Simulation summary

B1 ZnO, under uniaxial strain of +0.5% in the [001] direction by PBEsol => lowest zone-center optical phonon frequency (negative if imaginary) 217.5 cm^-1
Sc4PSe3 (space group No. 221), -2% isotropic strain within the (111) plane by r2SCAN => elastic strain energy 7.673 meV/atom, half-trace of the in-plane stress tensor (compression negative) -3.140 GPa
InGa2P2As (space group No. 119) by LDA => orientationally averaged effective hole mass (harmonic average) 0.111 m_e
Sn3PtS6Se2 (space group P3m1) by r2SCAN+D3(BJ) => orientationally averaged effective hole mass (harmonic average) 1.632 m_e
NaCuGaBO4 (space group No. 82) by PBEsol+D3(BJ) (remark: doubtful: it includes the strain energy of another functional's geometry) => formation enthalpy -1.7 eV atom⁻¹
Hf2TiS6 (space group No. 164), -1% isotropic strain within the (0001) plane by r2SCAN+D3(BJ) => lowest zone-center optical phonon frequency (negative if imaginary) 20.88 cm^-1
Zn2SnTe2Se2 (space group No. 3), under 6 GPa pressure by PET-OMat-S (machine-learned potential) => lowest zone-center optical phonon frequency (negative if imaginary) 39.07 cm^-1
MgAuCuGa (space group No. 216) by r2SCAN => lowest zone-center optical phonon frequency (negative if imaginary) 81.61 cm^-1
SiBr4 (space group No. 121) by rev-vdW-DF2 => lowest zone-center optical phonon frequency (negative if imaginary) 40.64 cm^-1
chalcopyrite ZnSiP2 (space group I-42d), -3% uniaxial strain along [110] by PBEsol (remark: doubtful) => total (electronic + ionic) dielectric constant 12 [measured: unstrained ZnSiP2 (I-42d): static permittivity = 11.52 (average over crystal directions)]
Cd2AlBiO6 (space group No. 146) by HSE06 => calculated min. direct gap 2.033 eV
BeCd3TeS3 (space group No. 160) by r2SCAN => calculated electronic band gap 1.6 eV
KIrS2 (space group No. 164) by PBEsol0 => bulk modulus B 84 GPa
TaAl3 (space group No. 221) by vdW-DF3-opt2 => lowest zone-center optical phonon frequency (negative if imaginary) 190.5 cm^-1
Li3BiSe3S (space group No. 8) by LDA (remark: without LO-TO splitting) => highest Γ-point phonon frequency 456 cm^-1
MgSc2O4 (space group No. 160) by r2SCAN => formation enthalpy -3.6 eV atom⁻¹